Relaxed structures from a DFT study of interstitial Cu in LiNbO3 (R3c)

They can include metastable forms and reference structures, such as a clean host or a free molecule. Learned potentials proposed many of the starting structures, and made any amorphous part.

A periodic cell (CuLi16Nb16O48, net moment 1 μB), relaxed in DD-RSH-CAM with forces of up to 0.12 eV/Å left:
81
Lattice="-5.1376 -8.8986 0 -10.2753 0 0 -5.1376 -2.9662 -9.2559" pbc="T T T"
Nb -17.918 -10.341 -8.785
Nb -12.922 -10.368 -8.559
Nb -15.432 -5.919 -8.514
Nb -10.323 -5.883 -8.537
O -9.22 -10.661 -7.679
O -17.426 -8.906 -7.65
O -12.329 -8.811 -7.691
O -9.267 -7.161 -7.67
O -6.784 -6.186 -7.65
O -9.693 -4.374 -7.664
O -11.853 -2.703 -7.67
O -6.76 -2.746 -7.684
O -14.516 -10.571 -7.648
O -14.437 -7.209 -7.647
O -11.924 -6.14 -7.642
O -14.83 -4.419 -7.627
Cu -10.3 -8.941 -7.522
Li -15.432 -8.865 -6.977
Li -12.882 -4.398 -6.952
Li -7.712 -4.445 -6.966
Li -18.034 -10.425 -6.288
Nb -5.193 -2.872 -6.301
Nb -12.861 -7.391 -6.205
Nb -7.743 -7.419 -6.217
Nb -10.31 -2.956 -6.229
O -16.157 -10.34 -5.358
O -11.288 -4.254 -5.359
O -10.949 -10.365 -5.266
O -8.644 -8.807 -5.324
O -13.894 -8.696 -5.348
O -16.386 -7.629 -5.346
O -11.27 -7.616 -5.293
O -13.496 -5.874 -5.347
O -8.38 -5.934 -5.335
O -6.231 -4.31 -5.291
O -8.698 -3.163 -5.331
O -13.678 -3.098 -5.313
Li -5.157 -5.902 -4.682
Li -12.879 -10.347 -4.641
Li -10.323 -5.901 -4.628
Li -2.606 -1.479 -4.202
Nb -12.914 -4.359 -3.951
Nb -7.626 -4.422 -3.999
Nb -15.444 -8.872 -3.923
Nb -10.298 -8.901 -3.923
O -9.683 -7.383 -3.063
O -11.854 -5.68 -3.069
O -9.352 -4.692 -3.05
O -9.296 -1.28 -3.056
O -11.913 -9.127 -3.029
O -6.773 -9.119 -2.996
O -14.823 -7.37 -3.047
O -6.727 -5.746 -2.996
O -4.231 -4.645 -3.049
O -12.257 -2.894 -2.965
O -7.127 -2.924 -3.011
O -4.143 -1.266 -2.98
Li -12.835 -7.362 -2.512
Li -7.759 -7.401 -2.346
Li -10.292 -2.946 -2.349
Li -5.15 -2.932 -2.341
Nb -10.26 -5.815 -1.713
Nb -5.21 -5.902 -1.631
Nb -7.738 -1.494 -1.624
Nb -2.585 -1.464 -1.534
O -13.501 -8.858 -0.761
O -11.297 -7.221 -0.797
O -13.811 -6.123 -0.755
O -8.365 -8.825 -0.703
O -6.154 -7.194 -0.706
O -8.694 -6.153 -0.746
O -10.913 -4.389 -0.723
O -5.773 -4.392 -0.713
O -8.753 -2.76 -0.722
O -3.608 -2.748 -0.688
O -11.248 -1.672 -0.661
O -6.125 -1.699 -0.707
Li -10.301 -8.865 -0.04
Li -5.141 -8.874 -0.002
Li -7.756 -4.451 -0.008
Li -2.588 -4.394 -0.018

A periodic cell (CuLi16Nb16O48, charge +5), relaxed in HSE06 with forces of up to 0.13 eV/Å left:
81
Lattice="-5.1376 -8.8986 0 -10.2753 0 0 -5.1376 -2.9662 -9.2559" pbc="T T T"
Nb -17.902 -10.348 -8.59
Nb -12.943 -10.302 -8.619
Nb -15.433 -6.043 -8.609
Nb -10.282 -5.933 -8.456
O -14.522 -10.621 -7.666
O -9.4 -10.485 -7.668
O -17.347 -8.821 -7.662
O -14.383 -7.261 -7.659
O -14.68 -4.428 -7.675
O -6.796 -2.896 -7.682
O -12.221 -8.954 -7.627
O -9.236 -7.203 -7.592
O -11.907 -6.219 -7.598
O -6.705 -6.119 -7.641
O -9.709 -4.389 -7.599
O -11.934 -2.747 -7.607
Li -7.851 -4.533 -7.052
Li -10.277 -8.762 -7.036
Li -12.761 -4.521 -7.002
Li -15.41 -8.902 -6.92
Nb -5.175 -2.97 -6.811
Nb -7.657 -7.492 -6.234
Nb -12.924 -7.43 -6.223
Nb -10.243 -2.889 -6.221
O -11.198 -7.753 -5.355
O -8.248 -5.823 -5.375
O -11.366 -4.247 -5.35
O -16.055 -10.318 -5.334
O -13.873 -8.755 -5.336
O -8.691 -8.695 -5.295
O -16.324 -7.633 -5.333
O -13.449 -5.935 -5.29
O -8.669 -3.18 -5.304
O -13.854 -3.09 -5.283
O -10.889 -10.549 -5.221
O -5.941 -4.147 -5.214
Li -10.275 -5.945 -4.926
Li -7.66 -10.288 -4.59
Li -15.365 -5.953 -4.616
Li -7.765 -1.498 -4.636
Cu -5.121 -2.951 -4.106
Nb -7.781 -4.579 -3.956
Nb -15.409 -8.892 -3.905
Nb -10.336 -8.796 -3.939
Nb -12.698 -4.44 -3.933
O -4.303 -4.371 -3.164
O -6.83 -2.959 -3.116
O -4.297 -1.545 -3.141
O -6.788 -9.179 -3.042
O -11.901 -9.093 -3.006
O -9.627 -7.388 -2.991
O -14.825 -7.335 -3.02
O -11.857 -5.78 -2.978
O -6.723 -5.763 -3.016
O -9.337 -4.652 -2.997
O -12.172 -2.956 -2.992
O -9.228 -1.275 -3.005
Li -7.676 -7.501 -2.373
Li -12.931 -7.401 -2.359
Li -10.211 -2.897 -2.342
Li -5.144 -2.969 -1.817
Nb -10.298 -5.946 -1.617
Nb -5.197 -5.936 -1.566
Nb -2.548 -1.533 -1.571
Nb -7.683 -1.424 -1.565
O -8.352 -8.882 -0.78
O -13.802 -6.128 -0.761
O -8.687 -2.784 -0.775
Li -15.42 -8.909 -0.692
O -13.478 -8.832 -0.699
O -6.159 -7.251 -0.707
O -11.273 -7.242 -0.677
O -8.653 -6.145 -0.691
O -10.899 -4.423 -0.697
O -5.769 -4.408 -0.664
O -3.583 -2.79 -0.659
O -11.202 -1.712 -0.706
O -6.078 -1.704 -0.656
Li -7.677 -4.375 -0.043
Li -2.646 -4.448 -0.028
Li -5.098 -0.069 -0.032

A periodic cell (CuLi16Nb16O48, charge +4, net moment 3 μB), relaxed in HSE06 with forces of up to 0.20 eV/Å left:
81
Lattice="-5.1376 -8.8986 0 -10.2753 0 0 -5.1376 -2.9662 -9.2559" pbc="T T T"
Li -17.942 -7.447 -9.159
Li -12.762 -7.452 -8.812
Nb -17.995 -10.431 -8.538
Nb -12.828 -10.441 -8.462
Nb -15.357 -6.013 -8.536
Nb -10.262 -5.964 -8.521
O -9.337 -10.683 -7.662
O -14.495 -10.629 -7.698
O -17.349 -8.942 -7.651
O -9.258 -7.302 -7.698
O -6.73 -6.266 -7.701
O -14.768 -4.482 -7.663
O -9.636 -4.46 -7.666
O -11.852 -2.882 -7.653
O -6.709 -2.878 -7.658
O -12.186 -8.929 -7.605
O -14.349 -7.3 -7.63
O -11.88 -6.232 -7.611
Li -7.688 -4.585 -7.22
Li -15.39 -8.893 -6.968
Li -10.225 -8.95 -6.952
Li -12.865 -4.566 -7.003
Nb -10.413 -2.966 -6.302
Nb -7.703 -7.488 -6.244
Nb -5.119 -3.032 -6.243
Nb -12.794 -7.475 -6.147
O -8.716 -8.791 -5.366
O -8.359 -5.915 -5.432
O -8.641 -3.104 -5.399
O -16.075 -10.379 -5.34
O -10.881 -10.431 -5.342
O -13.862 -8.752 -5.297
O -16.362 -7.666 -5.339
O -11.185 -7.691 -5.27
O -13.436 -5.928 -5.315
O -6.113 -4.384 -5.342
O -11.253 -4.299 -5.326
O -13.775 -3.269 -5.323
Li -15.334 -6.015 -4.851
Li -10.258 -5.996 -4.715
Li -12.874 -1.527 -4.677
Li -12.828 -10.307 -4.635
Nb -7.831 -4.325 -4.265
Nb -10.224 -9.026 -3.922
Nb -15.401 -8.942 -3.921
Nb -12.846 -4.494 -3.947
O -11.781 -5.822 -3.061
O -9.236 -4.763 -3.064
O -4.106 -1.426 -3.052
O -11.88 -9.236 -3.045
O -6.817 -9.079 -2.994
O -9.502 -7.52 -2.974
O -14.843 -7.387 -3.034
O -6.867 -5.978 -2.994
O -4.198 -4.748 -3.015
O -7.101 -3.105 -3.018
O -12.182 -2.97 -3.042
O -9.286 -1.334 -3.024
Li -12.821 -7.552 -2.376
Li -5.181 -3.016 -2.375
Li -10.225 -3.015 -2.349
Cu -7.702 -7.538 -2.099
Nb -10.371 -6.004 -1.661
Li -7.819 -4.393 -1.653
Nb -5.031 -5.949 -1.597
Nb -2.523 -1.663 -1.626
Nb -7.677 -1.515 -1.599
O -8.305 -8.883 -0.79
O -6.182 -7.336 -0.798
O -8.533 -6.206 -0.841
O -5.899 -4.516 -0.779
O -13.465 -8.916 -0.73
O -11.284 -7.317 -0.737
O -13.766 -6.186 -0.665
O -10.839 -4.515 -0.722
O -8.647 -2.92 -0.746
O -3.568 -2.861 -0.71
O -11.189 -1.804 -0.728
O -6.06 -1.775 -0.721
Li -10.276 -0.105 -0.06
Li -5.108 -0.061 -0.115

A periodic cell (CuLi16Nb16O48, charge +2, net moment 1 μB), relaxed in HSE06 with forces of up to 0.11 eV/Å left:
81
Lattice="-5.1376 -8.8986 0 -10.2753 0 0 -5.1376 -2.9662 -9.2559" pbc="T T T"
Nb -17.96 -10.337 -8.768
Nb -12.893 -10.367 -8.554
Nb -15.446 -5.923 -8.557
Nb -10.348 -5.92 -8.543
O -14.514 -10.583 -7.657
O -9.304 -10.523 -7.664
O -17.414 -8.882 -7.667
O -12.284 -8.818 -7.696
O -14.453 -7.216 -7.655
O -6.824 -6.156 -7.679
O -11.971 -6.125 -7.671
O -14.811 -4.379 -7.66
O -9.712 -4.406 -7.657
O -6.717 -2.754 -7.673
O -11.906 -2.703 -7.662
O -9.399 -7.321 -7.635
Li -15.436 -8.888 -6.983
Li -12.842 -4.416 -7.006
Li -7.771 -4.418 -6.989
Cu -10.307 -8.915 -6.894
Li -18.015 -10.368 -6.282
Nb -5.153 -3.001 -6.284
Nb -12.921 -7.372 -6.228
Nb -7.688 -7.373 -6.23
Nb -10.314 -2.945 -6.235
O -10.898 -10.237 -5.492
O -16.182 -10.331 -5.363
O -13.895 -8.706 -5.361
O -16.362 -7.597 -5.35
O -11.228 -7.62 -5.39
O -13.522 -5.858 -5.35
O -8.366 -5.874 -5.364
O -11.328 -4.248 -5.369
O -8.682 -3.16 -5.356
O -13.778 -3.06 -5.369
O -8.619 -8.778 -5.323
O -6.156 -4.226 -5.343
Li -12.869 -10.339 -4.699
Li -10.328 -5.913 -4.699
Li -5.162 -5.91 -4.61
Li -2.586 -1.438 -4.2
Nb -15.45 -8.886 -3.908
Nb -10.286 -8.88 -3.899
Nb -12.872 -4.408 -3.914
Nb -7.744 -4.418 -3.928
O -11.927 -9.111 -3.067
O -14.825 -7.36 -3.053
O -9.664 -7.349 -3.069
O -11.871 -5.724 -3.059
O -6.738 -5.73 -3.054
O -4.241 -4.635 -3.069
O -7.104 -2.902 -3.051
O -9.305 -1.301 -3.056
O -6.793 -9.109 -2.99
O -9.38 -4.633 -3.044
O -12.26 -2.899 -2.99
O -4.173 -1.293 -2.994
Li -12.879 -7.391 -2.496
Li -10.323 -2.918 -2.353
Li -7.731 -7.407 -2.345
Li -5.172 -2.956 -2.341
Nb -10.274 -5.867 -1.645
Nb -5.204 -5.897 -1.627
Nb -7.745 -1.494 -1.625
Nb -2.612 -1.476 -1.523
O -13.527 -8.844 -0.767
O -11.287 -7.242 -0.786
O -13.801 -6.103 -0.777
O -8.391 -8.838 -0.695
O -6.175 -7.208 -0.734
O -8.68 -6.132 -0.74
O -10.935 -4.393 -0.716
O -5.814 -4.384 -0.738
O -8.756 -2.771 -0.724
O -3.605 -2.79 -0.663
O -11.242 -1.674 -0.679
O -6.125 -1.697 -0.71
Li -5.179 -8.86 -0.062
Li -10.306 -8.895 -0.021
Li -7.742 -4.445 -0.014
Li -2.612 -4.435 -0.025

A periodic cell (CuLi16Nb16O48, charge +5), relaxed in DD-RSH-CAM with forces of up to 0.14 eV/Å left:
81
Lattice="-5.1376 -8.8986 0 -10.2753 0 0 -5.1376 -2.9662 -9.2559" pbc="T T T"
Nb -17.875 -10.337 -8.609
Nb -12.935 -10.312 -8.608
Nb -15.429 -6.045 -8.607
Nb -10.275 -5.93 -8.459
O -14.499 -10.641 -7.658
O -9.383 -10.506 -7.682
O -17.37 -8.824 -7.657
O -14.373 -7.239 -7.655
O -14.684 -4.421 -7.68
O -6.764 -2.875 -7.679
O -12.24 -8.954 -7.627
O -9.22 -7.18 -7.592
O -11.886 -6.233 -7.598
O -6.683 -6.126 -7.632
O -9.727 -4.396 -7.591
O -11.914 -2.722 -7.624
Li -10.272 -8.746 -7.054
Li -12.712 -4.527 -7.06
Li -7.838 -4.523 -7.056
Li -15.411 -8.902 -6.918
Nb -5.139 -2.966 -6.818
Nb -7.662 -7.473 -6.22
Nb -12.92 -7.425 -6.218
Nb -10.25 -2.897 -6.219
O -16.035 -10.321 -5.335
O -13.878 -8.726 -5.336
O -8.706 -8.675 -5.3
O -11.213 -7.774 -5.343
O -16.342 -7.654 -5.326
O -13.439 -5.931 -5.293
O -8.212 -5.819 -5.348
O -11.406 -4.209 -5.349
O -8.693 -3.199 -5.293
O -10.899 -10.567 -5.228
O -5.953 -4.157 -5.227
O -13.974 -3.082 -5.226
Li -10.279 -5.931 -4.847
Li -7.678 -10.306 -4.642
Li -15.363 -5.993 -4.637
Li -7.784 -1.495 -4.641
Cu -5.139 -2.969 -4.124
Nb -15.412 -8.899 -3.899
Nb -10.339 -8.802 -3.931
Nb -7.763 -4.556 -3.931
Nb -12.727 -4.442 -3.932
O -4.322 -4.394 -3.162
O -6.778 -2.968 -3.16
O -4.317 -1.548 -3.16
O -6.773 -9.191 -3.029
O -11.892 -9.104 -3.007
O -9.653 -7.391 -2.987
O -14.845 -7.346 -3.022
O -6.732 -5.75 -3
O -11.85 -5.745 -2.985
O -9.33 -4.666 -2.99
O -12.208 -2.958 -2.998
O -9.215 -1.274 -3.023
Li -7.682 -7.505 -2.374
Li -12.93 -7.395 -2.372
Li -10.214 -2.905 -2.368
Li -5.14 -2.966 -1.822
Nb -10.278 -5.934 -1.613
Nb -5.198 -5.937 -1.571
Nb -2.539 -1.528 -1.569
Nb -7.682 -1.431 -1.571
O -8.332 -8.884 -0.777
O -13.81 -6.148 -0.768
O -8.695 -2.771 -0.775
O -13.455 -8.845 -0.705
O -11.276 -7.219 -0.685
O -6.166 -7.232 -0.703
O -8.668 -6.158 -0.681
O -10.886 -4.423 -0.69
O -5.741 -4.415 -0.66
O -3.589 -2.767 -0.663
O -11.211 -1.721 -0.701
O -6.092 -1.724 -0.657
Li -15.413 -8.898 -0.594
Li -7.663 -4.374 -0.041
Li -2.651 -4.446 -0.047
Li -5.096 -0.071 -0.045

A periodic cell (CuLi16Nb16O48, charge +5), relaxed in DD-RSH-CAM with forces of up to 0.20 eV/Å left:
81
Lattice="-5.1376 -8.8986 0 -10.2753 0 0 -5.1376 -2.9662 -9.2559" pbc="T T T"
Li -7.788 -7.391 -9.248
Nb -17.844 -10.328 -8.616
Nb -12.974 -10.268 -8.642
Nb -15.425 -5.982 -8.557
Nb -10.272 -5.922 -8.452
O -6.819 -2.861 -7.789
O -14.499 -10.625 -7.663
O -9.383 -10.432 -7.741
O -17.36 -8.826 -7.654
O -12.249 -8.922 -7.637
O -14.38 -7.21 -7.646
O -9.226 -7.175 -7.582
O -11.895 -6.202 -7.597
O -6.706 -6.133 -7.615
O -14.759 -4.392 -7.622
O -9.714 -4.379 -7.594
O -11.916 -2.727 -7.606
Li -12.774 -4.49 -7.07
Li -10.282 -8.695 -7.025
Li -7.82 -4.5 -7.01
Li -15.415 -8.896 -6.893
Nb -5.234 -2.804 -6.904
Nb -7.656 -7.453 -6.204
Nb -12.894 -7.423 -6.22
Nb -10.261 -2.929 -6.203
O -11.207 -7.75 -5.353
O -6.111 -4.106 -5.363
O -13.936 -3.246 -5.358
O -16.026 -10.322 -5.332
O -13.871 -8.714 -5.341
O -8.697 -8.697 -5.309
O -16.336 -7.656 -5.313
O -13.443 -5.91 -5.289
O -8.256 -5.849 -5.316
O -11.348 -4.242 -5.314
O -8.68 -3.209 -5.296
O -5.751 -1.714 -5.336
Li -10.264 -5.988 -4.922
Li -7.718 -1.504 -4.647
Li -7.582 -10.183 -4.533
Li -15.264 -6.151 -4.499
Cu -5.135 -2.985 -4.07
Nb -15.382 -8.932 -3.902
Nb -10.303 -8.813 -3.927
Nb -7.823 -4.553 -3.88
Nb -12.694 -4.514 -3.889
O -4.282 -4.496 -3.159
O -4.255 -1.522 -3.165
O -6.839 -2.997 -3.138
O -11.88 -9.16 -3.043
O -6.75 -9.191 -3.022
O -14.824 -7.384 -3.01
O -9.653 -7.411 -2.991
O -6.714 -5.739 -3.035
O -9.383 -4.655 -2.954
O -12.241 -2.965 -3.031
O -9.217 -1.303 -3.016
O -11.847 -5.813 -2.948
Li -7.663 -7.498 -2.371
Li -12.919 -7.459 -2.337
Li -10.251 -2.888 -2.298
Li -5.132 -2.96 -1.792
Nb -10.305 -5.907 -1.587
Nb -5.161 -5.912 -1.574
Nb -7.678 -1.46 -1.58
Nb -2.572 -1.515 -1.577
Li -15.423 -8.881 -0.772
O -8.352 -8.865 -0.803
O -13.785 -6.146 -0.772
O -13.437 -8.855 -0.732
O -11.256 -7.247 -0.672
O -6.166 -7.205 -0.74
O -8.658 -6.128 -0.71
O -10.899 -4.431 -0.659
O -5.728 -4.405 -0.65
O -8.711 -2.761 -0.741
O -3.598 -2.762 -0.654
O -11.23 -1.733 -0.728
O -6.086 -1.73 -0.655
Li -7.662 -4.333 -0.007
Li -5.091 -0.084 -0.036

A periodic cell (CuLi16Nb16O48, charge +4, net moment 1 μB), relaxed in DD-RSH-CAM with forces of up to 0.15 eV/Å left:
81
Lattice="-5.1376 -8.8986 0 -10.2753 0 0 -5.1376 -2.9662 -9.2559" pbc="T T T"
Li -17.969 -7.457 -9.165
Li -15.27 -3.233 -9.137
Li -12.781 -7.459 -8.796
Nb -18.001 -10.447 -8.562
Nb -15.378 -6.037 -8.533
Nb -10.278 -5.978 -8.517
Nb -12.901 -10.461 -8.429
O -9.343 -10.718 -7.694
O -17.395 -8.935 -7.692
O -9.251 -7.286 -7.704
O -6.728 -6.273 -7.696
O -14.794 -4.485 -7.687
O -9.672 -4.469 -7.676
O -6.721 -2.854 -7.673
O -14.529 -10.627 -7.619
O -12.245 -8.954 -7.614
O -14.356 -7.282 -7.609
O -11.881 -6.256 -7.601
O -11.836 -2.831 -7.639
Li -7.709 -4.589 -7.137
Li -12.869 -4.543 -7.067
Li -10.244 -8.964 -7.01
Li -15.431 -8.875 -6.934
Nb -7.709 -7.52 -6.254
Nb -10.347 -2.961 -6.272
Nb -5.112 -3.031 -6.231
Nb -12.822 -7.458 -6.121
O -8.729 -8.791 -5.382
O -16.358 -7.74 -5.381
O -8.325 -5.967 -5.414
O -6.12 -4.353 -5.368
O -13.768 -3.272 -5.35
O -8.676 -3.248 -5.369
O -16.055 -10.424 -5.29
O -10.86 -10.432 -5.333
O -13.861 -8.756 -5.277
O -11.205 -7.702 -5.271
O -13.456 -5.951 -5.278
O -11.279 -4.333 -5.336
Li -15.43 -6.029 -4.851
Li -7.746 -10.4 -4.694
Li -10.218 -6.032 -4.729
Li -7.711 -1.496 -4.621
Nb -7.77 -4.471 -4.145
Nb -12.719 -4.441 -4.019
Nb -10.241 -9.007 -3.933
Nb -15.393 -8.928 -3.903
O -4.076 -1.359 -3.054
O -11.847 -9.251 -3.027
O -6.802 -8.988 -2.972
O -9.483 -7.489 -2.997
O -14.81 -7.397 -3.02
O -6.813 -5.875 -2.979
O -11.79 -5.784 -3.039
O -9.267 -4.766 -3.041
O -4.164 -4.623 -3.046
O -7.131 -3.092 -3.022
O -12.19 -2.94 -3.05
O -9.287 -1.32 -3.01
Li -10.202 -3.014 -2.36
Li -5.177 -2.883 -2.401
Li -12.845 -7.559 -2.335
Cu -7.731 -7.439 -2.161
Nb -4.954 -5.78 -1.813
Nb -10.372 -5.984 -1.666
Li -7.699 -4.539 -1.652
Nb -7.693 -1.569 -1.602
Nb -2.523 -1.607 -1.612
O -8.276 -8.822 -0.817
O -6.259 -7.218 -0.832
O -8.543 -6.244 -0.838
O -13.43 -8.962 -0.713
O -11.28 -7.299 -0.749
O -13.806 -6.237 -0.749
O -10.838 -4.51 -0.71
O -5.854 -4.546 -0.74
O -8.646 -2.943 -0.742
O -3.561 -2.804 -0.713
O -11.196 -1.792 -0.723
O -6.068 -1.82 -0.737
Li -5.17 -0.098 -0.141

A periodic cell (CuLi16Nb16O48, charge +3, atomic moments summing to 1.9 μB), relaxed in r2SCAN with forces of up to 0.39 eV/Å left:
81
Lattice="-5.1376 -8.8986 0 -10.2753 0 0 -5.1376 -2.9662 -9.2559" pbc="T T T"
Li -10.285 -2.96 -9.237
Nb -17.935 -10.327 -8.788
Nb -12.869 -10.382 -8.551
Nb -15.398 -5.92 -8.592
Nb -10.355 -5.902 -8.566
O -14.527 -10.536 -7.651
O -17.374 -8.859 -7.677
O -14.43 -7.306 -7.678
O -12.008 -6.117 -7.684
O -6.845 -6.115 -7.699
O -14.725 -4.375 -7.664
O -9.669 -4.371 -7.668
O -6.709 -2.822 -7.678
O -9.365 -10.462 -7.636
O -12.076 -8.851 -7.637
O -9.399 -7.341 -7.634
O -11.928 -2.734 -7.647
Li -15.458 -8.91 -6.967
Li -12.806 -4.419 -6.974
Li -7.767 -4.387 -6.969
Cu -10.279 -8.901 -6.767
Li -18.002 -10.35 -6.261
Nb -7.661 -7.299 -6.293
Nb -5.13 -3.038 -6.276
Nb -12.959 -7.379 -6.246
Nb -10.306 -2.951 -6.236
O -8.736 -8.817 -5.451
O -16.231 -10.317 -5.363
O -10.943 -10.264 -5.434
O -13.9 -8.766 -5.372
O -11.163 -7.637 -5.423
O -8.418 -5.837 -5.378
O -11.314 -4.306 -5.368
O -8.632 -3.122 -5.358
O -13.727 -3.038 -5.356
O -16.367 -7.586 -5.34
O -13.548 -5.862 -5.344
O -6.146 -4.299 -5.346
Li -12.875 -10.346 -4.678
Li -10.303 -5.915 -4.687
Li -5.153 -5.922 -4.549
Li -2.58 -1.522 -4.181
Nb -15.464 -8.901 -3.908
Nb -12.851 -4.43 -3.899
Nb -7.728 -4.405 -3.93
Nb -10.285 -8.882 -3.845
O -11.981 -9.051 -3.055
O -14.793 -7.351 -3.063
O -9.574 -7.339 -3.063
O -11.857 -5.796 -3.054
O -6.75 -5.78 -3.056
O -4.272 -4.621 -3.083
O -7.047 -2.869 -3.059
O -9.315 -1.358 -3.053
O -6.852 -9.102 -3.005
O -9.414 -4.605 -3.046
O -12.204 -2.902 -2.974
O -4.169 -1.35 -2.998
Li -12.901 -7.366 -2.463
Li -7.694 -7.418 -2.315
Li -5.163 -2.977 -2.319
Li -10.312 -2.935 -2.348
Nb -10.237 -5.867 -1.643
Nb -5.206 -5.901 -1.639
Nb -7.741 -1.47 -1.634
Nb -2.601 -1.477 -1.514
O -11.257 -7.298 -0.787
O -13.758 -6.071 -0.796
O -5.851 -4.355 -0.755
O -13.598 -8.834 -0.747
O -8.42 -8.822 -0.687
O -6.166 -7.265 -0.741
O -8.615 -6.084 -0.701
O -10.965 -4.384 -0.714
O -8.738 -2.831 -0.729
O -3.591 -2.844 -0.668
O -11.188 -1.648 -0.672
O -6.089 -1.644 -0.715
Li -2.592 -4.436 -0.058
Li -5.187 -8.851 -0.037
Li -7.705 -4.417 -0.031

A periodic cell (CuLi16Nb16O48, charge +2, net moment 1 μB), relaxed in DD-RSH-CAM with forces of up to 0.20 eV/Å left:
81
Lattice="-5.1376 -8.8986 0 -10.2753 0 0 -5.1376 -2.9662 -9.2559" pbc="T T T"
Nb -17.965 -10.338 -8.759
Nb -12.894 -10.373 -8.554
Nb -15.445 -5.917 -8.555
Nb -10.345 -5.917 -8.542
O -14.498 -10.598 -7.656
O -9.294 -10.53 -7.659
O -17.43 -8.889 -7.666
O -12.288 -8.828 -7.691
O -14.443 -7.198 -7.656
O -6.807 -6.174 -7.679
O -11.958 -6.141 -7.671
O -14.835 -4.382 -7.655
O -9.733 -4.408 -7.658
O -11.904 -2.682 -7.657
O -6.708 -2.733 -7.674
O -9.391 -7.297 -7.637
Li -15.433 -8.891 -6.989
Li -12.841 -4.417 -7.012
Li -7.775 -4.417 -6.989
Cu -10.302 -8.906 -6.904
Li -18.014 -10.37 -6.277
Nb -5.156 -2.995 -6.278
Nb -12.929 -7.372 -6.228
Nb -7.681 -7.368 -6.236
Nb -10.314 -2.949 -6.238
O -10.878 -10.251 -5.482
O -16.164 -10.335 -5.366
O -13.902 -8.688 -5.361
O -11.241 -7.643 -5.403
O -8.343 -5.879 -5.364
O -11.333 -4.23 -5.366
O -8.7 -3.175 -5.352
O -13.788 -3.077 -5.375
O -8.643 -8.762 -5.348
O -16.377 -7.613 -5.348
O -13.501 -5.864 -5.348
O -6.162 -4.204 -5.341
Li -12.874 -10.338 -4.699
Li -10.33 -5.92 -4.705
Li -5.159 -5.911 -4.608
Li -2.589 -1.434 -4.193
Nb -15.448 -8.882 -3.908
Nb -10.296 -8.883 -3.897
Nb -12.869 -4.413 -3.915
Nb -7.742 -4.419 -3.933
O -11.918 -9.123 -3.064
O -14.844 -7.366 -3.051
O -9.688 -7.356 -3.072
O -11.864 -5.702 -3.055
O -4.225 -4.648 -3.07
O -9.301 -1.281 -3.052
O -6.783 -9.124 -2.997
O -6.728 -5.708 -3.05
O -9.364 -4.655 -3.039
O -12.281 -2.899 -2.996
O -7.132 -2.907 -3.044
O -4.163 -1.272 -2.999
Li -12.881 -7.387 -2.496
Li -7.731 -7.409 -2.351
Li -10.324 -2.918 -2.358
Li -5.173 -2.956 -2.346
Nb -10.276 -5.872 -1.643
Nb -5.199 -5.898 -1.631
Nb -7.745 -1.489 -1.623
Nb -2.609 -1.476 -1.525
O -13.504 -8.845 -0.756
O -11.303 -7.219 -0.773
O -13.815 -6.122 -0.766
O -8.366 -8.841 -0.694
O -6.18 -7.186 -0.732
O -8.693 -6.149 -0.738
O -10.91 -4.395 -0.716
O -5.791 -4.389 -0.737
O -3.609 -2.767 -0.665
O -8.763 -2.75 -0.721
O -11.255 -1.691 -0.679
O -6.137 -1.713 -0.713
Li -5.181 -8.861 -0.065
Li -10.301 -8.894 -0.026
Li -7.738 -4.448 -0.015
Li -2.613 -4.43 -0.034

A periodic cell (CuLi16Nb16O48, charge +4, atomic moments summing to 0.9 μB), relaxed in r2SCAN:
81
Lattice="-5.1376 -8.8986 0 -10.2753 0 0 -5.1376 -2.9662 -9.2559" pbc="T T T"
Li -10.241 -11.833 -9.164
Li -12.882 -7.355 -8.82
Nb -17.904 -10.363 -8.555
Nb -12.8 -10.295 -8.528
Nb -15.381 -5.905 -8.527
Nb -10.242 -5.906 -8.455
O -14.475 -10.513 -7.671
O -9.305 -10.528 -7.688
O -17.223 -8.812 -7.664
O -9.248 -7.298 -7.691
O -6.792 -6.091 -7.696
O -9.516 -4.366 -7.68
O -14.696 -4.343 -7.711
O -11.771 -2.828 -7.683
O -6.648 -2.752 -7.686
O -12.141 -8.757 -7.627
O -14.378 -7.224 -7.585
O -11.915 -6.049 -7.608
Li -7.602 -4.382 -7.116
Li -15.336 -8.859 -7.004
Li -10.268 -8.894 -6.951
Li -12.837 -4.374 -6.964
Nb -7.653 -7.471 -6.295
Nb -10.22 -2.911 -6.258
Nb -5.063 -2.895 -6.258
Nb -12.814 -7.346 -6.14
O -10.889 -10.272 -5.373
O -8.377 -5.876 -5.391
O -6.065 -4.309 -5.433
O -13.668 -3.116 -5.382
O -8.529 -3.073 -5.363
O -16.042 -10.284 -5.344
O -13.787 -8.751 -5.3
O -8.644 -8.749 -5.343
O -16.274 -7.57 -5.333
O -11.125 -7.545 -5.307
O -13.507 -5.829 -5.259
O -11.203 -4.265 -5.334
Li -17.951 -10.371 -4.675
Li -12.746 -10.335 -4.715
Li -15.393 -5.879 -4.694
Li -10.254 -5.904 -4.6
Nb -7.665 -4.519 -4.18
Nb -15.374 -8.854 -3.997
Nb -10.253 -8.839 -3.924
Nb -12.746 -4.348 -3.944
O -6.787 -9.02 -3.05
O -14.674 -7.301 -3.065
O -12.112 -2.823 -3.058
O -11.909 -9.077 -3.043
O -9.549 -7.322 -3.031
O -11.777 -5.705 -3.026
O -6.649 -5.717 -3.047
O -9.2 -4.575 -3.015
O -4.246 -4.399 -2.978
O -6.824 -2.96 -2.96
O -9.251 -1.357 -3.034
O -4.159 -1.383 -3.016
Li -7.681 -7.321 -2.353
Li -12.73 -7.356 -2.336
Li -10.264 -3.004 -2.346
Cu -5.108 -2.935 -2.092
Nb -5.039 -6.009 -1.655
Nb -7.796 -1.439 -1.682
Nb -2.458 -1.319 -1.659
Nb -10.226 -5.894 -1.601
Li -7.63 -4.446 -1.646
O -3.643 -2.824 -0.878
O -5.924 -1.736 -0.856
O -5.823 -4.346 -0.771
O -13.454 -8.842 -0.705
O -8.336 -8.764 -0.731
O -11.202 -7.261 -0.735
O -6.067 -7.235 -0.716
O -13.664 -6.097 -0.745
O -8.497 -5.973 -0.73
O -10.886 -4.337 -0.741
O -8.582 -2.887 -0.722
O -11.157 -1.632 -0.712
Li -10.205 -8.867 -0.059
Li -12.791 -4.42 -0.109
